With r2SCAN+rVV10, we obtain for Ba$_4$GeP$_4$ (#218) a bulk modulus of 45 GPa.
Calculations on KBe$_4$P$_3$ (potassium beryllium phosphide) (#123) with ensemble Monte Carlo (on r2SCAN's valleys corrected by HSE06) yield a fall of the electrons' velocity between the field of its maximum and twice that field of 8 %, a maximum drift velocity of electrons of 1.55 10⁷ cm/s, a field at which electrons reach 90% of their maximum velocity of 170 kV/cm, an electron mobility along the field by Monte Carlo of 180 cm²/(V s), a mean energy of electrons at 100 kV/cm of 0.075 eV and a mean velocity of electrons over their first 50 nm at 100 kV/cm of 1.05 10⁷ cm/s.
With r²SCAN, we obtain for the (110) surface of half-Heusler MnNiSb (F-43m) a work function of 4.5 eV.
Calculations on La4ZnTe3 (Cmmm) with r²SCAN yield a mean ε2 of the transitions between bands from 800 to 2500 nm of 23.2, a mean absorption of a small sphere in water from 700 to 1350 nm of 13.1 μm² per μm³ and a mean absorption of a small sphere in water from 400 to 700 nm of 18.8 μm² per μm³.
With r²SCAN, we obtain for Al$_2$Sn$_2$S$_5$ (aluminum tin sulfide) (#33) a volume of 24 Å³ per atom.
Calculations on SrNb$_6$O$_{16}$ (strontium niobium oxide) (#8) with G0W0@r2SCAN yield a complexity factor of the electrons by G0W0 of 1.9, an electron mass by G0W0, in the lightest direction of 0.68 mₑ, an electron mass by G0W0, in the heaviest direction of 1.99 mₑ, an assured complexity factor of the electrons by G0W0 of 1.9 and an assured density-of-states mass of the electrons by G0W0 of 1.55 mₑ.
With HSE, we obtain for baddeleyite-type TaON a calculated least direct gap of 3.40 eV, a calculated band gap with spin-orbit coupling of 3.16 eV, a density of 11.01 g/cm³ and an energy above competing phases of -38 meV/atom. When it is measured, the smallest direct gap is 2.67 eV (powder, optical) and the band gap is 2.5 eV.
With PBEsol+U, on the structure from r2SCAN, of the electrons alone, at long wavelengths, we obtain for FeAs$_2$S$_4$ (#62) a birefringence of 0.924 and a refractive index of 3.340.